DFT results

Formula & Symmetry & Case & Method & Remark & Result & lab value \\
\hline
VAg2AsO6 & P-1, #2 & - & HSE06+BSE & - & lowest direct exciton binding energy 0.601 eV; energy of the lowest optically active exciton 2.339 eV & - \\
cubic NbBaO3 & - & - & DFT (r2SCAN) & - & N(E) within ~0.2 eV of E_F 0.254 states/eV per atom; Drude plasma energy ħω_p averaged over directions 4.671 eV; mean ρ_0 × λ over crystal directions 15.26 10⁻¹⁶ Ω m² & - \\
Nb4Mo & I4/m & -1% biaxial strain in the (001) plane & HSEsol & - & cell volume per atom 16.8 A^3/atom & - \\
GaKPH & P3m1, #156 & - & hybrid DFT (HSE06) & - & calculated VBM–CBM gap 2.74 eV & - \\
Al3InP2Sb2 & P3m1, #156 & - & DFT (r2SCAN) & - & conduction-band effective mass 0.23 m0 & - \\
Hg4Cd3ZnMg4 & P-43m, #215 & on the lattice of Mg4ZnCd3In4 & DFT (r2SCAN) & - & lowest optical phonon frequency at Γ (imaginary shown as negative) 21.17 cm^-1 & - \\
HgCaSe2 & R-3m, #166 & - & DFT-PBEsol & - & lowest optical phonon frequency at Γ (imaginary shown as negative) 61.82 cm^-1 & - \\
ZnSe & I4/m & - & hybrid DFT (HSE06) & - & cell volume per atom 27.5 A^3/atom & ZnSe (F-43m): volume = 22.76 Å³/atom (diffraction) \\
ZnNaRbS2 & C2/c, #15 & on the lattice of CsNaZnS2 & DFT (LDA) & - & calculated VBM–CBM gap 1.91 eV & - \\
Ge4AsP3Se4 & P1, #1 & - & rVV10 & - & maximum phonon frequency at Γ (simulation cell) 384.1 cm^-1; energy relative to the composition-weighted average of GeAsSe and GePSe in their C2/m forms 3.313 meV atom⁻¹ & - \\
GaMg3 & Pm-3m, #221 & - & DFT (r2SCAN) & - & bulk modulus 48 GPa & - \\
AgLiMg2 & Fm-3m, #225 & on the lattice of Mg2PtAg & DFT (r2SCAN) & - & dimensionless electron–phonon coupling λ_el-ph 0.222; electron mean free path at 300 K 24.82 nm & - \\
Ru2N & R-3m, #166 & at 8 GPa & hybrid DFT (HSE06) & - & cell volume per atom 10.5 A^3/atom & - \\
SnPdS4 & C2/m, #12 & - & r2SCAN+D3(BJ) & - & lowest optical phonon frequency at Γ (imaginary shown as negative) 111.7 cm^-1 & - \\
RuNaF6 & R-3, #148 & +1% biaxial strain in the (0001) plane & DFT (r2SCAN) & doubtful: two programs disagree under PBEsol & lattice parameter a 5.283 Å; lattice constant c 14.63 Å; ε_zz (z normal to the (0001) plane) -0.629 % & unstrained RuNaF6 (R-3): a = 5.31, c = 14.77 Å (powder XRD) \\
In4N2PAs & I-4, #82 & +3% biaxial strain in the (001) plane & DFT (r2SCAN) & - & lattice parameter a 5.695 Å; lattice constant c 10.32 Å; density 5.885 g cm⁻³; mean NN distance 2.305 Å; minimum first-shell distance around In 2.204 Å; maximum first-shell bond length around indium 2.211 Å & - \\
PdZnSrGe2 & I-4m2, #119 & - & PET-MAD-S 1.6 (machine-learned potential) & - & Voigt–Reuss–Hill shear modulus 35.35 GPa; aggregate Young's modulus Y (VRH) 91.68 GPa; elastic modulus C11 129.8 GPa; elastic modulus C12 32.28 GPa; elastic modulus C13 58.04 GPa; elastic modulus C33 121.8 GPa & - \\
AlAgLaSr & F-43m, #216 & - & DFT-PBEsol & - & bulk modulus 45 GPa & - \\
NbAgK2O4 & I-4, #82 & on the lattice of K2NaNbO4 & hybrid DFT (HSE06) & - & calculated direct band gap 4.443 eV & - \\
GaSrP & P4/nmm, #129 & - & MACE-MPA-0 (machine-learned potential) & - & formation enthalpy -0.71 eV per atom & - \\
ordered Ti2Se0.5S0.5 & P-6m2, #187 & on the lattice of Hf4SeS & DFT (r2SCAN) & doubtful: the average over energy may be far from the value at the Fermi level itself, and can even change the other way & N(E) within ~0.2 eV of E_F 0.931 states/eV per atom & - \\
LuY2LaO6 & P3m1, #156 & -1.5% biaxial strain in the (0001) plane, other dimensions held & DFT-PBEsol & without LO-TO splitting & highest-frequency Γ mode without LO–TO splitting 555 cm^-1 & - \\
half-Heusler PtMgSb & - & +0.5% biaxial strain in the (110) plane & PET-OMat-S (machine-learned potential) & without LO-TO splitting & highest-frequency Γ mode without LO–TO splitting 226 cm^-1 & - \\
Li2ThSr2S5 & C2/m, #12 & - & HISS+SOC & - & cell volume per atom 23.1 A^3/atom & - \\
Sc2CuAl & Amm2 & - & PET-OMAD-S (machine-learned potential) & - & Voigt–Reuss–Hill shear modulus 37.91 GPa; aggregate Young's modulus Y (VRH) 97.80 GPa; Poisson's ratio (Voigt–Reuss–Hill average) 0.290; longitudinal wave velocity of the polycrystalline aggregate 5.629 km s⁻¹; polycrystalline transverse sound velocity 3.061 km s⁻¹; Debye temperature from elastic constants 384.3 K & - \\
InAlP2 & P3m1 & -1.5% biaxial strain in the (0001) plane & DFT (r2SCAN) & - & cell volume per atom 22.5 A^3/atom & - \\
CaAg2Ge2 & I4/mmm & - & TM & - & N(E) within ~0.2 eV of E_F 0.293 states/eV per atom & - \\
Zn2Pt3Sb & P-3m1, #164 & - & DFT (r2SCAN) & - & N(E) within ~0.2 eV of E_F 0.290 states/eV per atom; Drude plasma energy ħω_p averaged over directions 5.791 eV; free-carrier plasma energy in the ab plane 5.886 eV; c-axis Drude plasma frequency 5.597 eV; mean ρ_0 × λ over crystal directions 13.06 10⁻¹⁶ Ω m²; in-plane ρλ product 12.68 10⁻¹⁶ Ω m² & - \\
ordered Ge0.25Si0.75 & P-4m2, #115 & -1.5% biaxial strain in the (001) plane & WC & - & cell volume per atom 20.4 A^3/atom & - \\
MoBr3 & C2/m, #12 & - & rVV10 & - & total magnetic moment per atom 0.00 μ_B/atom & - \\
AlGaInP3 & Cm, #8 & - & GFN1-xTB (tight binding) & - & bulk modulus 72 GPa & - \\
RhIrNb2 & P4/mmm, #123 & - & SevenNet-0 (machine-learned potential) & - & Voigt–Reuss–Hill shear modulus 45.94 GPa; aggregate Young's modulus Y (VRH) 129.5 GPa; elastic modulus C11 277.2 GPa; elastic modulus C12 194.8 GPa; elastic modulus C13 223.0 GPa; elastic modulus C33 333.6 GPa & - \\